Volume: calculated and measured

Na3AlP2 (Ibam). Calculations give 22.4 Å³/atom with DFT-HSE06, 22.85 Å³/atom with DFT-PBE, 20.39 Å³/atom with HSE06+D3, 21.28 Å³/atom with DFT (LDA) and 22.31 Å³/atom with DFT-r2SCAN. In the lab it is 22.63 Å³/atom (diffraction).

KAlF4 (Pnma). Calculations give 14.82 Å³/atom with DFT-r2SCAN. Measurements give 14.95 Å³/atom (293 K, diffraction).

Ba2CdAs2 (Cmc21). Calculations give 32.77 Å³/atom with PBE0, 32.88 Å³/atom with DFT-r2SCAN, 31.43 Å³/atom with DFT-PBEsol, 33.26 Å³/atom with DFT-PBE and 32.8 Å³/atom with DFT-HSE06. Measurements give 32.18 Å³/atom (150 K, diffraction).

NaBaAlF6 (Pna21). Calculations give 13.82 Å³/atom with DFT-r2SCAN. Experiment gives 13.93 Å³/atom (diffraction).

RbSF5 (Pnma). Calculations give 16.43 Å³/atom with DFT-r2SCAN and 15.6 Å³/atom with r2SCAN+rVV10. In the lab it is 16.86 Å³/atom (diffraction).

LuSi2 (P6/mmm). Calculations give 17.91 Å³/atom with DFT-r2SCAN, 17.71 Å³/atom with PBE+D3, 17.58 Å³/atom with MACE-MPA-0 (machine-learned potential), 18.21 Å³/atom with DFT-PBE and 18.25 Å³/atom with PET-OMat-S (machine-learned potential). Measurements give 16.44 Å³/atom (diffraction) and 16.31 Å³/atom (diffraction).

AlSeBr7 (Pc). Calculations give 33.45 Å³/atom with r2SCAN+rVV10. In the lab it is 34.65 Å³/atom (diffraction).

Ni2C6P2O9 (P-43m). Calculations give 17.8 Å³/atom with r2SCAN+rVV10. In the lab it is 18.00 Å³/atom (diffraction).